TiGeSi [C2/c], (001) surface, 8.6 Å film | PBEsol | DOS within ~0.2 eV of EF 0.805 states/eV per atom
rhombohedral calcium subnitride (Ca2N) [R-3m, No. 166], (11-20) surface, 7.2 Å film | MACE-MPA-0 (machine-learned potential) | surface energy per unit area 0.76 J/m2
hexagonal aluminium monoxycarbide (Al2CO) [P-6m2, No. 187], (11-20) surface, 6.9 Å film | PBEsol | VBM depth below vacuum 5.30 eV
tetragonal SrAu2O4 [I4_1/a, No. 88], neutral gold monovacancy, 28-atom cell | r²SCAN | net spin magnetic moment per cell 3.001 μ_B | largest local spin magnetic moment μ_spin 0.556 μ_B
SrB6 [Pm-3m], (110) surface, 14.8 Å film | SCAN | workfunction 4.92 eV; vs lab value: SrB6 (Pm-3m): work function = 2.67 eV (thermionic emitter)
ThCo2Sn2 [P4/nmm], (100) surface, 6.6 Å film | PBEsol | workfunction 4.15 eV
HgIn, (11-20) film, about 7 Å thick | PBE | cell parameter a 5.015 Å | b 6.426 Å | average nearest-neighbor distance 3.076 Å | height difference Δz between the highest and lowest atoms 5.769 Å
thortveitite-type Mg2As2O7 [C2/m], (110) surface, 10.2 Å film | PBE | VBM depth below vacuum 7.64 eV
rhombohedral sodium bismuth disulfide (NaBiS2) [R-3m, No. 166], neutral sodium monovacancy, 28-atom cell | LDA (remark: doubtful) | net spin magnetic moment per cell 0.000 μ_B | largest local spin magnetic moment μ_spin 0.000 μ_B
monoclinic TeSe2 [C2, No. 5] | r2SCAN+D3(BJ) (remark: doubtful) | cell parameter a 7.638 Å | b 4.255 Å
trigonal ordered Mg0.5Zn0.5O(11-20) slab [P3m1, No. 156], 8.2 Å film | PBE | electron affinity χ 3.63 eV
BeBrCl [Ima2] | rev-vdW-DF2 | heat of formation -1.41 eV/atom
rhombohedral Pb3CdS4(11-20) slab [R-3m, No. 166], 10.2 Å film | HSE06 | theoretical band gap 1.15 eV
rhombohedral Hf2CN [R-3m, No. 166] | PET-OMAD-S (machine-learned potential) | volume 11.8 A^3/atom
tetragonal ZrCrRu2(110) slab [P4/mmm, No. 123], 4.5 Å film | PBE | average nearest-neighbor distance 2.530 Å | slab thickness between the outermost nuclei 2.429 Å | shortest interatomic distance 2.474 Å
monoclinic CoCrSi2(100) slab [P2_1, No. 4], 9.1 Å film | PBE | DOS within ~0.2 eV of EF 0.771 states/eV per atom | spin polarization near EF 15.63 % | largest local spin magnetic moment μ_spin 1.411 μ_B
Zr2PbSi [Pmn21], (100) surface, 8.0 Å film | PBE | theoretical band gap 0.00 eV
monoclinic SnGeBi4Se8 [Cm, No. 8], two-dimensional structure, 1 layer | PBE+D3(BJ) (remark: doubtful) | workfunction 5.59 eV
SnGe2Se3 [P3m1], (11-20) surface, 4.0 Å film | PBE (remark: doubtful: it includes the strain energy of another functional's geometry) | surface energy per unit area 0.12 J/m2
trigonal MoSeTe [P-3m1, No. 164], two-dimensional structure, 3 layers | LDA (remark: doubtful) | VBM depth below vacuum 4.43 eV
GaAlAs2 [P-4m2], Si substituting for Al, under +2% of biaxial strain in the (001) plane, 1 in 8 | PBE+D3(BJ) | energy of substitution 1.77 eV
defect stannite zinc indium selenide [I-42m, No. 121], silicon on the indium site, 25% Si | optB86b-vdW | theoretical widest DOS gap near the Fermi level EF 0.521 eV | theoretical energy separation between the highest filled and lowest empty states 0.000 eV; vs lab value: ZnIn2Se4 (I-42m): band gap = 1.82 eV (film, 293 K, optical absorption)
cubic ordered Sn0.125Si0.375Ge0.5 [P-43m, No. 215] | PET-OMat-S (machine-learned potential) | volume 23.7 A^3/atom
tetragonal Fe4Ni(110) slab [I4/m, No. 87], 8.9 Å film | r²SCAN (remark: doubtful: it includes the strain energy of another functional's geometry) | surface energy per unit area 2.69 J/m2